Calculated properties

We ran HSE06@PBE on a neutral Se-on-Mg antisite in MgZn2S2Se (P3m1) (under +1.5% of biaxial strain in the (0001) plane (on the ordered crystal's own axes), 24-atom cell) and found that its theoretical maximum gap around the Fermi energy is 1.835 eV and its theoretical energy gap between occupied and unoccupied states is 1.835 eV. In experiments on undoped Sb2S3 (orthorhombic, Pnma), the band gap is 1.7 eV (300 K). When an As-for-S substitution (3-fold site) in Sb₂S₃ (C2/m) (substitution level 1/18) is calculated with r²SCAN+rVV10, the theoretical maximum gap around the Fermi energy is 1.167 eV and the theoretical energy gap between occupied and unoccupied states is 0.000 eV. When a Zn-for-Cu substitution (site 1 of 2) in GaInCu₂S₄ (I4̄) (substitution level 1/8) is calculated with GGA-PBE, the theoretical maximum gap around the Fermi energy is 0.206 eV and the theoretical energy gap between occupied and unoccupied states is 0.000 eV. We ran PBE0 on a N-for-O substitution (site 3 of 4) in W₂GaCuO₈ (P2) (with 3.12% nitrogen) (remark: doubtful) and found that its theoretical maximum gap around the Fermi energy is 1.378 eV. We ran GGA-PBE on Fe substituting for Mn in MnS (R-3m) (1 in 14) and found that its theoretical maximum gap around the Fermi energy is 0.232 eV and its theoretical energy gap between occupied and unoccupied states is 0.000 eV. In the lab, undoped YNbO4 (monoclinic fergusonite, C2/c) shows a band gap of 4.55 eV (powder, UV-vis diffuse reflectance). When a neutral Li interstitial in YNbO4 (P21) (24-atom cell) is calculated with revPBE, the theoretical maximum gap around the Fermi energy is 2.432 eV and the theoretical energy gap between occupied and unoccupied states is 0.000 eV. In the lab, InLiO2 (I41/amd) shows an optical gap of 4.0 eV (from a Tauc plot, at an unstated temperature, by diffuse reflectance, on a powder). We ran GGA-PBEsol on InLiO₂ (I4₁/amd) ((001) biaxial strain, ε_∥ = +1.2%) and found that its theoretical maximum gap around the Fermi energy is 2.017 eV and its theoretical energy gap between occupied and unoccupied states is 2.017 eV. When undoped CdS (sphalerite, F-43m) is measured, the band gap is 2.42 eV (298 K). When As substituting for S in zinc-blende CdS (F-43m) (1 in 16) is calculated with PBEsol+D3(BJ), the theoretical maximum gap around the Fermi energy is 0.753 eV and the theoretical energy gap between occupied and unoccupied states is 0.000 eV. We ran HSE06@PBE on neutral In on the Al site (site 1 of 2) in Al₂GaInO₆ (Cm) (simulation box of 30 atoms) and found that its theoretical maximum gap around the Fermi energy is 4.393 eV and its theoretical energy gap between occupied and unoccupied states is 4.393 eV. When a P-for-S substitution in a sheet of InS (with 12.5% phosphorus) is calculated with HSE06 hybrid DFT, the theoretical maximum gap around the Fermi energy is 1.113 eV, the theoretical energy gap between occupied and unoccupied states is 0.799 eV, the total spin magnetic moment of the cell is 1 Bohr magnetons and the maximum site-projected spin moment is 0.277 Bohr magnetons. Experimentally, MoSe2 (R3m) has an optical gap of 1.54 eV (nanostructure, 1 layer, photoluminescence). When 3R-MoSe2 (R3m) (under -0.75% of biaxial strain in the (0001) plane) is calculated with DFT-LDA, the theoretical maximum gap around the Fermi energy is 0.717 eV and the theoretical energy gap between occupied and unoccupied states is 0.717 eV. When a neutral Al vacancy in Y2ScAlO6 (R-3) (40-atom cell) is calculated with GGA-PBEsol, the theoretical maximum gap around the Fermi energy is 3.978 eV and the theoretical energy gap between occupied and unoccupied states is 0.000 eV.